Simulation summary

compound, symmetry, system, functional, remark, result, expt.
monoclinic LiLu₂NbO₆, "P2₁/c, #14", biaxially strained by +1.6% in the (010) plane, HSE06, -, longest Lu–X distance (X = first-shell neighbor) 2.794 Å; lattice strain Δd/d_0 of the (010) planes -0.923 %, -
Fe3Si, Fm-3m, -, r²SCAN+SOC, -, total magnetic moment per atom 1.66 Bohr magnetons per atom, "saturation moment per atom 1.15 μB (D0_3, polycrystal, 300 K, MPMS magnetometry)"
rhombohedral MoCo₃, "R-3m, #166", -, r²SCAN, -, density of electronic states g(E) within roughly 0.4 eV on either side of the Fermi level 0.722 states/eV per atom; spin polarization P close to the Fermi level 0.27 %; largest single-site spin moment (m_max) 0.892 μ_B, -
tetragonal bismuth oxybromide, "P4/nmm, #129", biaxially strained by -4.5% in the (001) plane, LAK, -, photon energy at which the absorption coefficient reaches 10 μm⁻¹ 4.495 eV; spectral reflectance at 589 nm 17.72 %; real part of the complex refractive index at 589 nm 2.454; optical extinction coefficient at a wavelength of 589 nm 0.000; real part of the complex refractive index at 193 nm 2.451; optical extinction coefficient at a wavelength of 193 nm 2.158, "BiOBr (layered BiOBr, P4/nmm): refractive index 2.2 (nanostructure, at 1550 nm, in the basal plane, spectral ellipsometry)"
monoclinic ordered Sn₀.₂₅Si₀.₇₅O₂, "C2, #5", biaxially strained by +4.5% in the (001) plane, r²SCAN, "doubtful: the cells may differ in a second way, such as a distortion that only some of them made, so their differences needn't come from the stated change", calculated bandgap energy 4.34 eV, -
rhombohedral ordered SnSi₂.₅Ge₁.₅C₂, "R3m, #160", under 1.5 GPa, rev-vdW-DF2, -, density of electronic states g(E) within roughly 0.4 eV on either side of the Fermi level 0.205 states/eV per atom, -
δ-tungsten carbide, -, "+2.4% strain along the [1-100] axis, no transverse cell relaxation", r²SCAN, -, average nearest-neighbor distance 2.210 Å; minimum first-shell coordination distance d_min of W 2.210 Å; longest W–X distance (X = first-shell neighbor) 2.226 Å, -
tetragonal Nb₂MoRu₄Ag, "P4/mmm, #123", biaxially strained by -1% in the (001) plane, rMS-RPBEl, -, cell volume per atom 15.3 Å3/atom, -
cubic Pd₇Pb, "Fm-3m, #225", -, r²SCAN, -, calculated bandgap energy 0.00 eV, -
orthorhombic Ti₄Mn₃Ru, "Pmmm, #47", biaxially strained by -1.6% in the (001) plane, PBEsol, -, density of electronic states g(E) within roughly 0.2 eV on either side of the Fermi level 0.937 states/eV per atom; spin polarization P close to the Fermi level -30.01 %; largest single-site spin moment (m_max) 0.700 μ_B; strain energy per atom 6.629 meV atom⁻¹; mean biaxial stress (tension positive) -4.965 GPa, -
orthorhombic Fe₂Mn₃Pt₂Ni, "Pmm2, #25", biaxially strained by +3% in the (001) plane, PBEsol, -, total magnetic moment per atom 1.60 Bohr magnetons per atom, -
rhombohedral ScTi₂FeO₆, "R3, #146", -, SevenNet-l3i5 (machine-learned potential), without LO-TO splitting, ω_max(Γ) 513 cm^-1, -
tetragonal FeCu₂Al₄, "I4/mmm, #139", -, PBEsol, -, density of electronic states g(E) within roughly 0.2 eV on either side of the Fermi level 0.472 states/eV per atom; energy difference ΔE with respect to the R3m phase -5.03 meV atom⁻¹, -
tetragonal VRuCoIn, "P4mm, #99", -, PBEsol, -, isotropic aggregate V_P 5.515 km s⁻¹; transverse acoustic velocity v_T in polycrystalline form 2.807 km s⁻¹; Debye temperature from elastic constants 388.8 K, -
delafossite silver indium oxide, -, -, MACE-MPA-0 (machine-learned potential), -, lowest optical-branch frequency at the BZ center (negative for an imaginary mode) 74.25 cm^-1, -
rhombohedral CoPtPd₅, "R3m, #160", -, MACE-MPA-0 (machine-learned potential), -, Hill-averaged shear modulus G_H 58.75 GPa; isotropic Young's modulus in the Voigt–Reuss–Hill (VRH) scheme 158.2 GPa; elastic stiffness constant C11 278.3 GPa; elastic stiffness constant C12 132.8 GPa; elastic stiffness constant C13 109.0 GPa; elastic stiffness constant C33 285.9 GPa, -